When Na₂CdSiSe₂Te₂ (C2, no. 5) is calculated with DFT-PBEsol (remark: without LO-TO splitting), the top optical phonon is 431 cm-1. When F (R3̄m, no. 166) (at 4 GPa) is calculated with HSE06+D3 (remark: without LO-TO splitting), the top optical phonon is 1111 cm-1. When Sr2CaAl (P4mm) is calculated with DFT-HSE06 (remark: without LO-TO splitting), the top optical phonon is 190 cm-1. When ordered Mg₀.₂₅Hg₀.₁₂₅Zn₀.₆₂₅Se (P3m1, no. 156) (+3% uniaxial strain along [11-20]) is calculated with DFT-PBEsol (remark: without LO-TO splitting), the top optical phonon is 326 cm-1. We ran DFT-r2SCAN on CdCu₂Zn₂Se₅ (R3m, no. 160) (remark: without LO-TO splitting) and found that its top optical phonon is 215 cm-1. We ran MACE-MPA-0 (machine-learned potential) on RuAgO₃ (Pmmm, no. 47) (remark: without LO-TO splitting) and found that its top optical phonon is 682 cm-1. We ran SevenNet-l3i5 (machine-learned potential) on ScZnIn (F4̄3m, no. 216) (remark: without LO-TO splitting) and found that its top optical phonon is 189 cm-1. We ran PET-OMAD-S (machine-learned potential) on MgTi₅ (P6̄m2, no. 187) (remark: without LO-TO splitting) and found that its top optical phonon is 283 cm-1. When BaCoCu₂O₄ (P4/mmm, no. 123) (on the lattice of SrCoCu2O4) is calculated with DFT-PBEsol (remark: without LO-TO splitting), the top optical phonon is 629 cm-1. We ran SevenNet-l3i5 (machine-learned potential) on SnLa2TiO6 (P21/c) (remark: without LO-TO splitting) and found that its top optical phonon is 580 cm-1. When A15 Ta₃Ge is calculated with DFT-r2SCAN (remark: without LO-TO splitting), the top optical phonon is 211 cm-1. We ran DFT-r2SCAN on V4MoC4 (I4/m) (remark: without LO-TO splitting) and found that its top optical phonon is 736 cm-1. We ran PET-MAD-S 1.6+D3(BJ) (machine-learned potential) on Bi₃SbSe₃Te₃ (R3m, no. 160) (remark: without LO-TO splitting) and found that its top optical phonon is 184 cm-1. When H₂GaCl₅ (P1, no. 1) is calculated with HSE06+D3(BJ) (remark: without LO-TO splitting), the top optical phonon is 2805 cm-1. When Cu₂WBr₆ (R3̄, no. 148) is calculated with r2SCAN+rVV10 (remark: without LO-TO splitting), the top optical phonon is 215 cm-1. We ran DFT-PBEsol on SiO₂ (C2, no. 5) (-2.4% biaxial strain in the (010) plane) (remark: without LO-TO splitting) and found that its top optical phonon is 1199 cm-1. When unstrained SiO2 (rutile (stishovite), P42/mnm) is measured, the highest zone-centre phonon is 967 cm⁻¹ (Raman scattering). We ran DFT-PBEsol on CaIrO3-type MgGeO₃ (remark: without LO-TO splitting) and found that its top optical phonon is 727 cm-1. As measured, MgGeO3 (R-3) has a highest zone-centre phonon of 722 cm⁻¹ (powder, Raman and infrared spectroscopy). When In₄BAs₃Sb₂ (R3m, no. 160) is calculated with DFT-PBEsol (remark: without LO-TO splitting), the top optical phonon is 581 cm-1. We ran rVV10 on ordered ZnTe₀.₂₅S₀.₇₅ (Pm, no. 6) (remark: without LO-TO splitting) and found that its top optical phonon is 312 cm-1. When BaKAuF₆ (C2, no. 5) is calculated with HSE03 (remark: without LO-TO splitting), the top optical phonon is 641 cm-1. When Sn₂C₃ (I4̄m2, no. 119) is calculated with MACE-MPA-0 (machine-learned potential) (remark: without LO-TO splitting), the top optical phonon is 782 cm-1. When NiCuSb₂ (P3̄m1, no. 164) (+1% biaxial strain in the (11-20) plane) is calculated with DFT-PBEsol (remark: without LO-TO splitting), the top optical phonon is 228 cm-1. When CsRb₂TlCl₆ (R3, no. 146) is calculated with SG4 (remark: without LO-TO splitting), the top optical phonon is 239 cm-1. We ran DFT-r2SCAN on In₅GaAs₆ (P3m1, no. 156) (remark: without LO-TO splitting) and found that its top optical phonon is 248 cm-1.